Simulation summary

Q: What does DFT-PBE give for La$_{2}$ScNbO$_{7}$ [Ama2]?
A: The hole effective mass (harmonic mean over directions) is 1.478 m₀.

Task: estimate the MACE-MPA-0 (machine-learned potential) result for In$_{2}$GaP$_{2}$As [I$\bar{4}$m2].
Answer: cell volume per atom 25.6 Å³ per atom

Task: estimate the CHGNet 0.3.0 (machine-learned potential) result for Cs$_{2}$SiF$_{6}$ [Fm$\bar{3}$m].
Answer: lowest q = 0 optical phonon frequency ν$_{opt}$ (minus sign if imaginary) 62.78 1/cm

Task: estimate the PET-OMAD-S (machine-learned potential) result for CaWO$_{3}$ [Pm$\bar{3}$m].
Answer: lowest q = 0 optical phonon frequency ν$_{opt}$ (minus sign if imaginary) -89.32 1/cm

Experimentally, V2AlO4 (Fd-3m) has a volume of 9.82 Å³/atom (diffraction).
Q: What does DFT-PBE give for V$_{2}$AlO$_{4}$ [I4$_{1}$/amd]?
A: The cell volume per atom is 10.2 Å³ per atom.

Q: What does DFT-PBE give for ordered PtSi$_{0.75}$Ge$_{0.25}$ [Pm] (under biaxial strain of +1.5% in the (001) plane)?
A: The cell volume per atom is 16.0 Å³ per atom.

Task: estimate the revPBE result for Ba2TiPbO6 [Fm-3m].
Answer: cell volume per atom 14.9 Å³ per atom

Q: What does vdW-DF-C09 give for CuBiBr2I2 [P2/m] (at 4.5 GPa)?
A: The conduction-band effective mass is 0.36 m₀.

Task: estimate the optB88-vdW result for NbBiCl [P3m1].
Answer: cell volume per atom 23.8 Å³ per atom

Q: What does EAM (force field) give for CoPtNi$_{2}$ [R$\bar{3}$m]?
A: The G$_{VRH}$ is 59.50 GPa, the polycrystalline Young's modulus (Hill) is 161.0 GPa, the stiffness matrix element C11 is 282.6 GPa, the stiffness matrix element C12 is 147.6 GPa, the stiffness matrix element C13 is 124.2 GPa and the stiffness matrix element C33 is 286.8 GPa.

Q: What does r²SCAN+rVV10 give for Zr2Sn2S7Se [P3m1] (at 0.5 GPa)?
A: The conduction-band effective mass is 0.61 m₀.

Q: What does DFT (LDA) give for CrNbO$_{4}$ [I$\bar{4}$m2]?
A: The net magnetic moment μ is 0.49 μ_B/atom.

In the lab, unstrained Sc3CoC4 (Immm) shows a volume of 11.11 Å³/atom (293 K, diffraction).
Q: What does DFT (LDA) give for Sc$_{3}$CoC$_{4}$ [Immm] (-1% strain applied along the [100] axis)?
A: The cell volume per atom is 10.5 Å³ per atom.

Q: What does DFT (LDA) give for PbSi2N4 [I-42d]?
A: The conduction-band effective mass is 0.29 m₀.

Q: What does PET-OMat-S (machine-learned potential) give for Mn$_{2}$NiAuSb$_{2}$ [R3m] (at 2 GPa)?
A: The cell volume per atom is 19.3 Å³ per atom.

Q: What does DFT-PBEsol give for CuZn$_{2}$GaSe$_{4}$ [R3m] (under biaxial strain of +1% in the (0001) plane)?
A: The cell volume per atom is 22.6 Å³ per atom.

Task: estimate the SCAN result for CoCu [P$\bar{6}$m2] (under biaxial strain of +1.6% in the (10$\bar{1}$0) plane).
Answer: density of states within about 0.2 eV of the Fermi energy 0.464 states/eV per atom, avg. Fermi velocity v$_{F}$ 5.795 10⁵ m/s, DOS spin polarization near E$_{F}$ -37.67 % and maximum local spin moment 1.923 μ_B

Q: What does DFT (LDA) give for ScAlO$_{3}$ [R3c]?
A: The enthalpy of formation is -3.63 eV atom⁻¹.

Q: What does GFN1-xTB (tight binding) give for NbTi$_{3}$O$_{8}$ [P2/m] (shear strain of +4.5% between the [010] and [001] directions) (remark: doubtful: the cells may differ in a second way, such as a distortion that only some of them made, so their differences needn't come from the stated change)?
A: The density of states within about 0.4 eV of the Fermi energy is 0.330 states/eV per atom, the E$_{strain}$ is 1.943 meV/atom and the shear stress is 3.122 GPa.

Task: estimate the DFT-PBEsol result for RuFe$_{3}$N [C2] (remark: doubtful: it includes the strain energy of another functional's geometry).
Answer: enthalpy of formation 0.16 eV atom⁻¹

Q: What does GFN1-xTB (tight binding) give for SnSi$_{2}$ [C2/m] (+2% strain applied along the [001] axis)?
A: The cell volume per atom is 23.8 Å³ per atom.

Task: estimate the PBE0 result for Al$_{3}$BN$_{4}$ [Pm].
Answer: computed E$_{g}$ (direct) 6.415 eV

Task: estimate the DFT-PBE result for VZr$_{3}$S$_{2}$Se$_{6}$ [Pm] (remark: doubtful: it includes the strain energy of another functional's geometry).
Answer: enthalpy of formation -1.20 eV atom⁻¹

Q: What does PBE0 give for ordered Cs$_{0.5}$Rb$_{0.5}$GeBr$_{3}$ [Pm] (with the lattice vectors of CsRbGe$_{2}$I$_{6}$)?
A: The computed energy gap is 4.88 eV.